Task: estimate the PBE result for Al₃P₂As (#156) (uniaxial [0001] strain of -0.5%).
Answer: min. optical phonon freq. at Γ (imag. as negative) 53.69 1/cm and direction-averaged optical dielectric constant 8.578

Task: estimate the PBEsol result for In4SbP3 (P-43m) (+1.5% biaxial strain in the (001) plane).
Answer: volume 27.9 Å³ per atom

Task: estimate the HSE06@PBE result for CdO (#136).
Answer: computed electronic band gap 0.99 eV
Experimentally, CdO (Fm-3m) has an optical gap of 2.5 eV.

Q: What does PBE+D3(BJ) give for HfSnCl₈ (#3) (uniaxial [100] strain of -3%) (remark: doubtful)?
A: The average electron effective mass is 3.21 m_e.

Task: estimate the PBE result for TiGe (#194).
Answer: enthalpy of formation -0.42 eV per atom

Task: estimate the LDA result for cubic SrVO3 (Pm-3m) (spins ferromagnetic).
Answer: N(E) within ~0.4 eV of E_F 0.310 states/eV per atom

Q: What does PBE+D3(BJ) give for Hg2Sb2Te5 (P-3m1)?
A: The crystal density is 8.046 g/cc, the mean nearest-neighbour distance is 3.017 angstrom, the lattice constant a is 4.302 angstrom, the c-axis length is 16.52 angstrom and the mean distance d_avg of the 6 nearest atoms from the Hg site is 3.025 angstrom.

Q: What does r2SCAN give for NbWAl6 (P4/mmm) (at 8 GPa)?
A: The N(E) within ~0.2 eV of E_F is 0.369 states/eV per atom.

Task: estimate the MACE-MPA-0 (machine-learned potential) result for HfTiO₂S₂ (#65) (at 12 GPa).
Answer: volume 14.5 Å³ per atom

Q: What does PBE give for HfSi₂N₄ (#9) (uniaxial [100] strain of -1.2%)?
A: The distance from Si to its farthest first-shell neighbor is 1.919 angstrom and the strain averaged over the two transverse directions is 0.298 %.

Task: estimate the PET-OMat-S (machine-learned potential) result for La2Co3 (Cmce) (-2% biaxial strain in the (001) plane).
Answer: E_strain 3.086 meV/atom and mean in-plane normal stress in the tension-positive convention -1.400 GPa

Q: What does Stillinger-Weber (force field) give for cubic ZnS (biaxially strained by +3% in the (001) plane, cell otherwise fixed) (remark: without LO-TO splitting)?
A: The highest optical phonon frequency at Γ is 449 1/cm.
In experiments on unstrained ZnS (F-43m), the highest zone-centre phonon is 278 cm⁻¹ (at 16 K, by Raman scattering).

Task: estimate the SevenNet-l3i5 (machine-learned potential) result for Al2NP (P3m1).
Answer: enthalpy of formation -0.73 eV per atom

Q: What does PET-MAD-S 1.6 (machine-learned potential) give for InGaAl2Sb4 (P-4m2)?
A: The isotropic shear modulus μ (Hill approximation) is 24.74 GPa, the Young's modulus (Voigt–Reuss–Hill average) is 63.35 GPa, the elastic stiffness constant C11 is 86.48 GPa, the elastic stiffness constant C12 is 20.78 GPa, the elastic stiffness constant C13 is 36.85 GPa and the elastic stiffness constant C33 is 70.27 GPa.

Q: What does rSCAN give for BaSrTi₂O₆ (#160)?
A: The volume is 12.4 Å³ per atom.

Q: What does PBE give for AsFeO₃ (#160) (+6.75% [1-100]/[0001] shear strain) (remark: doubtful)?
A: The average electron effective mass is 4.42 m_e.

Q: What does PBEsol give for cubic CoSe2 (Pa-3) (+1% uniaxial strain along [111])?
A: The N(E) within ~0.4 eV of E_F is 0.723 states/eV per atom, the E_strain is 0.839 meV/atom and the axial stress under uniaxial loading (tensile positive) is 1.736 GPa.

Task: estimate the PBE result for GaAlNP (#160).
Answer: enthalpy of formation -0.38 eV per atom

Task: estimate the rSCAN result for MgZnO₂ (#166).
Answer: enthalpy of formation -2.31 eV per atom

Q: What does HSE06 give for PbBr₂ (#136)?
A: The computed electronic band gap is 3.38 eV.
Measurements on PbBr2 (Pnma) find a band gap of 4.1 eV (8 K, two-photon excitation spectroscopy).

Q: What does LDA give for Pb₂ZrSnO₆ (#107) ((001) in-plane biaxial strain of +0.5%)?
A: The computed smallest valence-to-conduction band gap at the same k-point is 2.568 eV.

Task: estimate the revTPSS result for MnFe2 (P-3m1) (-0.75% biaxial strain in the (10-10) plane).
Answer: net magnetization 1.78 μ_B/atom

Q: What does r2SCAN give for YNbO₄ (#115)?
A: The enthalpy of formation is -3.22 eV per atom.

Q: What does PBE give for a two-dimensional crystal of WV₂MoO₁₀ (+0.5% in-plane biaxial strain)?
A: The CBM depth below vacuum is 5.44 eV.